Calculated properties

compound, space group, system, functional, remark, result, experiment
ordered Cd0.5Zn0.5Se0.25Te0.75, "R3m, rhombohedral", "P_{Se} center, 1/4 substitution", PBE, -, substitution energy 1.74 eV, -
Co3Pd, Imm2, "(100) surface, 7.7 Å film", SevenNet-0 (machine-learned potential), -, surface energy 2.04 J/m², -
(11-20) InGaS3 surface, "R3c, rhombohedral", 9.5 Å thick, PBEsol+D3(BJ), -, calculated band gap 1.08 eV, bulk InGaS3 (P61): band gap = 2.73 eV (imaging spectroscopic ellipsometry)
ScInSi2O7, "C2, monoclinic", "Zn_{In} center, 1/4 substitution", r2SCAN, -, net spin moment of the cell 1 μB; largest spin moment on one atom 0.126 μB, -
C54 TiSi2, Fddd, "(001) surface, 8.6 Å film", PBEsol, doubtful: it includes the strain energy of another functional's geometry, surface energy 2.16 J/m², -
CoIr3Si4, "Pm, monoclinic", -, LDA, -, volume 13.2 Å³ per atom, -
(010) ordered PdSi0.5Ge0.5 surface, "Pmc21, orthorhombic", 6.2 Å thick, r2SCAN, -, surface energy 1.61 J/m², -
Ge5Si, P3m1, "neutral Ge-on-Si antisite, 24-atom cell, Ge-rich", vdW-DF, doubtful: it includes the strain energy of another functional's geometry, defect formation energy 0.62 eV, -